Computed values

DFT-r2SCAN run on MoTi3Ge4Sb4 (space group C2/m) finished: cell volume per atom = 18.5 Å^3/atom
HSE06 with spin-orbit coupling where it matters, at 300 K run on rocksalt calcium sulfide, carriers: holes finished: m*_DOS,h (HSE06) = 1.19 m_0
r2SCAN+rVV10 run on CaSi2O5 (space group Pnma) finished: net spin moment = 0.00 μ_B/atom
DFT-HSE06 run on β-indium monoselenide (space group P63/mmc) finished: theoretical band-gap energy = 1.07 eV; vs experimental value: band gap = 1.34 eV (12 K, photoluminescence)
DFT-r2SCAN run on GaFe3B (space group R-3m) finished: rigidity modulus = 80 GPa, Young's modulus E = 201 GPa
DFT-r2SCAN run on Cu3YS3 (space group Pnma) finished: net spin moment = 0.00 μ_B/atom
DFT-HSE06 run on Cd3B4O9 (space group Cmm2) finished: formation energy = -1.91 eV/atom
DFT-r2SCAN run on Sc15Zr21B4C36 (space group P4mm) finished: cell volume per atom = 12.9 Å^3/atom
DFT-r2SCAN run on orthorhombic-I titanium dioxide finished: cell volume per atom = 9.2 Å^3/atom; vs experimental value: volume = 10.72 Å³/atom (diffraction)
DFT-r2SCAN run on (111)-oriented Hf7PdO16 surface (space group P1) (remark: may be polar) finished: surface energy = 1.42 J m-2
DFT-r2SCAN run on tantalum disilicide (space group Cmcm) finished: mass density = 8.80 g/cc, decomposition energy (negative if stable) = 209 meV atom⁻¹, energy of cohesion = 6.02 eV/atom, density of states at the Fermi energy = 0.37 per eV per atom; vs experimental value: TaSi2 (P6222): density = 9.1 g/cm³ (ceramic, 298 K)
r2SCAN+rVV10 run on (11-20)-oriented sodium niobate surface (space group R3c) finished: surface energy = 1.29 J m-2
DFT-HSE06 run on Zn2NHF2 (space group Cc) finished: theoretical band-gap energy = 3.74 eV
DFT-r2SCAN run on Hf2ScCuN4 (space group P63/mmc) finished: bulk modulus B_0 = 209 GPa
r2SCAN+rVV10 run on ZrCrSc2Ge4Se12 (space group C2) finished: cell volume per atom = 24.8 Å^3/atom
DFT-r2SCAN run on Lu2Ca3O6 (space group C2/m) finished: bulk modulus B_0 = 109 GPa
DFT-r2SCAN run on Heusler Pd2MnSb (space group Fm-3m), (211) surface finished: vacuum work function = 4.43 eV
RPBE run on Ni3In2Ge (space group P6/mmm), (10-11) surface, slab: large finished: RPBE adsorption energy of H = -0.02 eV, RPBE adsorption energy of Cl = -0.78 eV, hydrogen adsorption energy minus chlorine adsorption energy calculated with the RPBE functional = 0.76 eV
DFT-r2SCAN run on AuZr (space group P4/mmm) finished: net spin moment = 0.00 μ_B/atom
DFT-r2SCAN run on WTaC2 (space group R-3m) finished: cell volume per atom = 10.7 Å^3/atom
r2SCAN+rVV10 run on Ru4TiBa6CsO18 (space group P-3m1) finished: rigidity modulus = 43 GPa, Young's modulus E = 109 GPa
DFT-r2SCAN run on WAl2O6 (space group P-31m) finished: net spin moment = 0.00 μ_B/atom
r2SCAN, for its lowest face run on CrB-type zirconium monosilicide finished: surface formation energy per unit area = 1.60 J m-2, workfunction ϕ = 4.12 eV
DFT-r2SCAN run on Ga2La2SrO7 (space group I4/mmm) finished: net spin moment = 0.00 μ_B/atom